| Formula | Symmetry | System | Functional | Result | lab value |
|---|---|---|---|---|---|
| ScGa2AlN4 | Cmmm | - | DFT-LDA | shear modulus (Hill average) 160.7 GPa; Young's modulus (Hill average) 395.8 GPa; Poisson's ratio (Hill average) 0.232; longitudinal speed of sound in a polycrystal 8.802 km/s; transverse speed of sound in a polycrystal 5.201 km/s | - |
| CoAl3 | P4/mmm | - | EAM (force field) | shear modulus (Hill average) 37.81 GPa; Young's modulus (Hill average) 99.07 GPa; elastic constant C11 152.0 GPa; elastic constant C12 53.92 GPa; elastic constant C13 69.53 GPa; elastic constant C33 101.8 GPa | - |
| InAl3As4 | P-43m | - | DFT (PBEsol) | shear modulus (Hill average) 35.50 GPa; Young's modulus (Hill average) 90.71 GPa; elastic constant C11 99.84 GPa; elastic constant C12 52.04 GPa; elastic constant C44 46.28 GPa | - |
| wurtzite InN | P6_3mc | at 20 GPa | DFT (PBEsol) | shear modulus (Hill average) 41.80 GPa; Young's modulus (Hill average) 118.0 GPa; elastic constant C11 284.7 GPa; elastic constant C12 204.8 GPa; elastic constant C13 183.9 GPa; elastic constant C33 281.7 GPa | InN (P63mc): C11 = 225 GPa (film, grazing-incidence inelastic x-ray scattering), C13 = 108 GPa (film, grazing-incidence inelastic x-ray scattering), C33 = 265 GPa (film, grazing-incidence inelastic x-ray scattering); InN (wurtzite, P63mc) at ambient pressure: C12 = 104 GPa (300 K) |
| TiVCN | P3m1 | - | PET-OMat-S (machine-learned potential) | shear modulus (Hill average) 164.9 GPa; Young's modulus (Hill average) 412.2 GPa; elastic constant C11 508.6 GPa; elastic constant C12 151.2 GPa; elastic constant C13 108.5 GPa; elastic constant C33 737.1 GPa | - |
| TlGaPAs | R3m | - | DFT (PBEsol) | shear modulus (Hill average) 32.36 GPa; Young's modulus (Hill average) 82.45 GPa; elastic constant C11 109.1 GPa; elastic constant C12 39.17 GPa; elastic constant C13 32.41 GPa; elastic constant C33 120.9 GPa | - |
| Mg4Rh3Au | Im-3m | - | PET-OMAD-S (machine-learned potential) | shear modulus (Hill average) 52.86 GPa; Young's modulus (Hill average) 137.6 GPa; highest zone-centre vibration of the computed cell 327.1 cm⁻¹; energy of mixing from MgRh and MgAu in the Pm-3m structure -35.03 meV/atom; Poisson's ratio (Hill average) 0.302; longitudinal speed of sound in a polycrystal 4.736 km/s | - |
| Pd2ZrSi2 | I4/mmm | - | PET-OMAD-S (machine-learned potential) | shear modulus (Hill average) 59.61 GPa; Young's modulus (Hill average) 159.9 GPa; elastic constant C11 212.6 GPa; elastic constant C12 133.0 GPa; elastic constant C13 137.9 GPa; elastic constant C33 278.0 GPa | - |
| O3-NaScO2 | R-3m | - | DFT (PBEsol) | shear modulus (Hill average) 75.35 GPa; Young's modulus (Hill average) 184.3 GPa; elastic constant C11 276.2 GPa; elastic constant C12 70.13 GPa; elastic constant C13 40.47 GPa | - |
| PbBr2 | Fm-3m | - | DFT (PBEsol) | shear modulus (Hill average) 10.37 GPa; Young's modulus (Hill average) 28.47 GPa; elastic constant C11 67.53 GPa; elastic constant C12 22.34 GPa; elastic constant C44 5.78 GPa | - |
| Pb4TeSe3 | Pm-3m | - | PET-OMAD-S (machine-learned potential) | shear modulus (Hill average) 21.16 GPa; Young's modulus (Hill average) 55.09 GPa; energy of mixing from PbSe and PbTe in the Fm-3m structure 24.55 meV/atom; Poisson's ratio (Hill average) 0.301; longitudinal speed of sound in a polycrystal 2.995 km/s; transverse speed of sound in a polycrystal 1.597 km/s | - |
| HInO2 | Pmn2_1 | - | DFT (PBEsol) | shear modulus (Hill average) 66.56 GPa; Young's modulus (Hill average) 171.8 GPa; Poisson's ratio (Hill average) 0.290; longitudinal speed of sound in a polycrystal 6.037 km/s; transverse speed of sound in a polycrystal 3.281 km/s | - |